DFT results

| compound | space group | case | functional | remark | top optical phonon [cm⁻¹] | experiment |
|---|---|---|---|---|---|---|
| AgBS2 | #9 | at a pressure of 4 GPa | GGA-PBEsol | without LO-TO splitting | 941 | - |
| CoAl (cobalt monoaluminide) | #59 | - | HSE | doubtful: it relaxed to a cell whose proportions differ from the given one's by over 8%; without LO-TO splitting | 345 | - |
| Ag2Cu2TiSe4 | #121 | - | MACE-MPA-0 (machine-learned potential) | without LO-TO splitting | 283 | - |
| LiZn2GaO4 | #121 | - | SevenNet-l3i5 (machine-learned potential) | without LO-TO splitting | 608 | - |
| CoNiAl2 | P4/mmm | on the lattice of CoNiZn2 | r²SCAN | without LO-TO splitting | 331 | - |
| In2Ga3As5 | #119 | - | GGA-PBEsol | without LO-TO splitting | 258 | In0.4Ga0.6As (alloy, F-43m): highest zone-centre phonon = 260 cm⁻¹ (far-infrared reflectivity) |
| MoPtAl2 | P4/mmm | -3% biaxial strain in the (001) plane, other dimensions held | rev-vdW-DF2 | without LO-TO splitting | 392 | - |
| RbK2ScCl6 | #148 | [11-20] axis strained uniaxially by +1% | GGA-PBEsol | without LO-TO splitting | 282 | - |
| hexagonal diamond elemental silicon | #194 | (11-20)-plane biaxial strain: +2%, cell clamped out of plane | SCC-DFTB (tight binding) | without LO-TO splitting | 499 | unstrained Si (4-layer polytype, P63/mmc): highest zone-centre phonon = 516 cm⁻¹ (powder, Raman at room temperature) |
| hcp Ag | P63/mmc | +2% biaxial strain in the (11-20) plane, other dimensions held | DFT-LDA | without LO-TO splitting | 173 | - |
| InAl3P3As | #38 | at a pressure of 2 GPa | r²SCAN | without LO-TO splitting | 431 | - |
| Sn2Ge3Se2Te3 | #160 | - | PET-OMat-S (machine-learned potential) | without LO-TO splitting | 185 | - |
| PdPtBr6 | R-3 | on the lattice of NiPtBr6 | HSE | doubtful: a missing or small moment may come from starting with too little spin, or none; without LO-TO splitting | 212 | - |
| Li2Ba2SbBi | P-6m2 | - | SG4 | without LO-TO splitting | 330 | - |
| SrAu2Cd | #166 | - | HSE | without LO-TO splitting | 139 | - |
| AlBAs2 | P-4m2 | +1.5% biaxial strain in the (001) plane, other dimensions held | HSE | without LO-TO splitting | 625 | - |
| AlGa3P4 | #156 | +5.4% [0001]/[1-100] shear strain | GGA-PBEsol | without LO-TO splitting | 441 | - |
| Zn2Ga2O5 | #160 | biaxial ε∥ = -1.5%, (10-10) plane | HSE | without LO-TO splitting | 687 | - |
| cubic cadmium monosulfide | #216 | [001] axis strained uniaxially by +2% | GGA-PBEsol | without LO-TO splitting | 235 | CdS (F-43m): highest zone-centre phonon = 246 cm⁻¹ (film, 4.1 nm, 100 K, in situ resonant Raman) |
| LiRuSb2O6 | #146 | at the lattice parameters of LiRuBi2O6 | GGA-PBEsol | without LO-TO splitting | 556 | - |
| Ga3BP4 | #115 | - | MACE-MPA-0 (machine-learned potential) | without LO-TO splitting | 506 | - |
| In3P2N | #119 | - | GGA-PBEsol | without LO-TO splitting | 416 | - |
| BaLi2AgZn | I4mm | - | GGA-PBEsol | without LO-TO splitting | 298 | - |
| CuNiGe3O8 | #8 | biaxial ε∥ = -0.75%, (100) plane | PET-OMat-S (machine-learned potential) | without LO-TO splitting | 705 | - |